Computed values

| Formula | Symmetry | lab value | Functional | Cell volume per atom [Å^3/atom] |
|---|---|---|---|---|
| orthorhombic CaTiO₃ | - | volume = 11.18 Å³/atom (diffraction) | r2SCAN meta-GGA | 11 |
| Zr₂Fe₃Ga | #194 | - | r2SCAN meta-GGA | 15 |
| TiNiAu | #107 | - | r2SCAN meta-GGA | 14 |
| ordered Ba₀.₅Sr₀.₅Pb₃ | #166 | - | r2SCAN meta-GGA | 33 |